When YBi2Cu2O4Se2 (space group I4/mmm, tetragonal) is calculated with r2SCAN+rVV10, the volume per atom is 16.6 Å³/atom. Experiment gives YBi2Cu2O4Se2 (I4/mmm) a volume of 16.58 Å³/atom (diffraction).
When AgAlCr4S8 (space group F-43m) is calculated with DFT (r2SCAN), the volume per atom is 18.3 Å³/atom.
When Na2BeGeCl6 (space group R3) is calculated with r2SCAN+rVV10, the volume per atom is 24.3 Å³/atom.
We ran DFT (r2SCAN) on Ba4YCuW2O12 (space group P4/mmm) and found that its volume per atom is 14.4 Å³/atom.